DFT results

Formula; Space group; System; lab value; Functional; Remark; Result
ZnTaO3F; Amm2; -; -; hybrid DFT (HSE06); -; calculated least direct gap 4.66 eV
Na2Fe3As4; Ibam; -; -; DFT (r2SCAN); -; volume 18.9 Å³ per atom
MgIr2Se4; Fd-3m; -; -; DFT (r2SCAN); -; "density 7.96 g/cm³; energy above competing phases 51 meV/atom; cohesive energy 4.36 eV/atom"
HoLuS3; R32; -; -; r2SCAN+rVV10; 4f moments left out; net moment 0.00 μB per atom
SrVHO2; P4/mmm; -; Néel temperature 378 K; r2SCAN linear response, Monte Carlo; -; Néel temperature by linear response 465 K
YCoSi; Pnma; -; -; DFT (r2SCAN); -; "largest atomic moment 1.09 μB; magnetisation 0.00 T; size of the spin polarisation at Fermi level 0.0 %; lead of parallel spins over the best other order -39 meV per magnetic atom"
La2PdTe3; R3m; non-spin-polarized; -; DFT-PBE; -; volume 35.8 Å³ per atom
LiB3O5; P212121; -; LiB3O5 (Pna21): volume 8.90 Å³/atom (293 K, diffraction); DFT (r2SCAN); -; volume 7.4 Å³ per atom
Ni5PdSbTe2; I4mm; -; -; DFT (r2SCAN); -; bulk modulus 110 GPa
Nb2Ir2BeGa2; P-4m2; -; -; DFT-PBE; -; calculated least direct gap 0.40 eV
CoCrF5; C2/c; -; -; r2SCAN+U; -; net moment 0.00 μB per atom
Au2SiS4; P2/c; -; -; r2SCAN+rVV10; -; "density 5.41 g/cm³; energy above competing phases 79 meV/atom; cohesive energy 3.83 eV/atom"
NiWN2; P-6m2; -; -; DFT-PBE; -; energy of formation -0.09 eV per atom
YReSi; Pnma; -; -; DFT (r2SCAN); -; "shear modulus 81 GPa; Young's modulus 201 GPa"
Na2CeF6; P321; -; -; DFT (r2SCAN); -; net moment 0.00 μB per atom
Ti3GaB2; P2/m; -; -; DFT-PBE; -; "density 5.06 g/cm³; energy above competing phases 64 meV/atom; cohesive energy 5.83 eV/atom; states at Fermi level 0.52 per eV per atom"